With hybrid DFT (HSE06), we obtain for the (010) surface plane of ordered Mg0.5Cd0.25Zn0.25Se (space group Cm, #8) (4.2 Å thin film) a calculated smallest direct gap of 3.642 eV.
With HISS, we obtain for Tl2HgGeTe4 (space group I-42m, #121) a calculated smallest direct gap of 1.083 eV.
With HSE06+D3, we obtain for a 2D sheet of Sn2PtS6 (space group R-3, #148) (thickness 1 layer) a calculated smallest direct gap of 3.114 eV.
Calculations on YBiO3 (space group R-3, #148) with hybrid DFT (HSE06) yield a calculated smallest direct gap of 4.016 eV. Measurements on YBiO3 (defective fluorite-type cubic, Fm-3m) find a smallest direct gap of 3.6 eV (film, spectroscopic ellipsometry and optical transmission).
Calculations on a 2D sheet of RhPoBr (space group C2/m, #12) (2-layer stack) with DFT (LDA) yield a calculated smallest direct gap of 0.742 eV.
Calculations on the (001) surface plane of Ca2BiF (space group P21/c, #14) (3.4 Å thin film) with HISS yield a calculated smallest direct gap of 1.605 eV.
Calculations on the (010) surface plane of ordered MgS0.2Se0.8 (space group Immm, #71) (10.8 Å thin film) with HLE17 yield a calculated smallest direct gap of 3.012 eV.
With hybrid DFT (HSE06), we obtain for the (100) surface plane of ordered Ga0.6Al0.4P (space group C2, #5) (12.9 Å thin film) a calculated smallest direct gap of 1.996 eV.
Calculations on Cs2SnCl3Br (space group I4mm, #107) with mBEEF yield a calculated smallest direct gap of 1.922 eV.
With vdW-DF, we obtain for ZrSSe (space group P2/m, #10) a calculated smallest direct gap of 0.713 eV.
Calculations on the (100) surface plane of ordered Cd0.2Hg0.8S0.2Se0.8 (space group I-4m2, #119) (4.3 Å thin film) with HISS yield a calculated smallest direct gap of 2.270 eV.
With hybrid DFT (HSE06), we obtain for the (100) surface of NaBGeO4 (space group I-4) (9.6 Å film) a calculated smallest direct gap of 3.796 eV.
With hybrid DFT (HSE06), we obtain for K3InBr4 (space group I4/mmm) a calculated smallest direct gap of 3.204 eV.
With vdW-DF3-opt2, we obtain for the (001) surface of CaBi2O4 (space group C2/m) (12.2 Å film) a calculated smallest direct gap of 2.186 eV.
With hybrid DFT (HSE06), we obtain for the (11-20) surface plane of MgCdZnSe3 (space group P3m1, #156) (6.2 Å thin film) a calculated smallest direct gap of 2.878 eV.
With hybrid DFT (HSE06), we obtain for the (100) surface plane of Sr2CeO4 (space group Pbam, #55) (9.1 Å thin film) a calculated smallest direct gap of 3.419 eV.
With DFT (r2SCAN), we obtain for the (100) surface plane of SrCaHgP2 (space group Cmc21, #36) (8.5 Å thin film) a calculated smallest direct gap of 1.046 eV.
Calculations on TaOI2 (space group C2/m) with HISS yield a calculated smallest direct gap of 2.310 eV.
With HSE12s+SOC, we obtain for a 2D sheet of HfSeH2 (space group R-3m, #166) (2-layer stack) a calculated smallest direct gap of 1.648 eV and a directional harmonic mean hole mass ⟨1/mh*⟩⁻¹ of 0.420 mₑ.
With hybrid DFT (HSE06), we obtain for the (001) surface of KTcO3 (space group P21/m) (6.5 Å film) a calculated smallest direct gap of 2.676 eV.
Calculations on K2CdGeSe4 (space group I-4, #82) with hybrid DFT (HSE06) yield a calculated smallest direct gap of 2.533 eV.
Calculations on Ta2SnO6 (space group C2/m, #12) with HISS yield a calculated smallest direct gap of 4.329 eV.
With HISS, we obtain for the (010) surface plane of Na2CN2 (space group C2/m, #12) (4.9 Å thin film) a calculated smallest direct gap of 4.296 eV.
Calculations on the (001) surface plane of CuSnSbSe3 (space group P21/m, #11) (8.7 Å thin film) with hybrid DFT (HSE06) yield a calculated smallest direct gap of 1.055 eV.